tetragonal strontium hafnium titanium oxide (Sr₃HfTiO₇) (I4mm), (110) biaxial strain, ε = -2% / r2SCAN / mean atomic volume: 13.5 Å3/atom
monoclinic TaMo₃S₅Te₃ (Pm), under uniaxial strain of +1.6% in the [100] direction / PBE+D3(BJ) / mean atomic volume: 20.2 Å3/atom
monoclinic niobium diantimonide (C2/m), (010) biaxial strain, ε = -1.6% / PBEsol / mean atomic volume: 21.7 Å3/atom [expt.: unstrained NbSb2 (C2/m): volume = 22.35 Å³/atom (diffraction)]
cubic rubidium chromium fluoride (Rb₂CrF₆) (Fm-3m) / PBEsol / mean atomic volume: 16.9 Å3/atom [expt.: volume = 17.20 Å³/atom (diffraction)]
monoclinic GaAl₅Sb₃As₃ (Pm), under uniaxial strain of +0.5% in the [001] direction / PET-MAD-S 1.6+D3(BJ) (machine-learned potential) / mean atomic volume: 25.7 Å3/atom
monoclinic ordered Si₀.₅Ge₂.₅N₄ (Pm) / PET-MAD-S 1.6 (machine-learned potential) / mean atomic volume: 12.0 Å3/atom
trigonal NbMoS₃Se (P3m1) / rev-vdW-DF2 / mean atomic volume: 19.1 Å3/atom
monoclinic TiSn₃S₆Se₂ (Cm), (001) biaxial strain, ε = -2.4% / PET-MAD-S 1.6+D3(BJ) (machine-learned potential) / mean atomic volume: 22.3 Å3/atom
beta-brass (CuZn) (Pm-3m), 2.5 GPa / PBE / mean atomic volume: 12.7 Å3/atom [expt.: CuZn (Pm-3m) at ambient pressure: volume = 12.77 Å³/atom (diffraction)]
tetragonal lead titanium manganese oxide (Pb₂TiMnO₆) (P4/mmm) / PBE / mean atomic volume: 12.1 Å3/atom
cubic perovskite barium ruthenate (Pm-3m) / r2SCAN / mean atomic volume: 13.0 Å3/atom [expt.: BaRuO3 (R-3m): volume = 13.78 Å³/atom (diffraction)]
monoclinic antimony trisulfide (C2/m), (001) biaxial strain, ε = -1.5% / r2SCAN+D3(BJ) / mean atomic volume: 25.3 Å3/atom [expt.: unstrained Sb2S3 (Pnma): volume = 24.16 Å³/atom (diffraction)]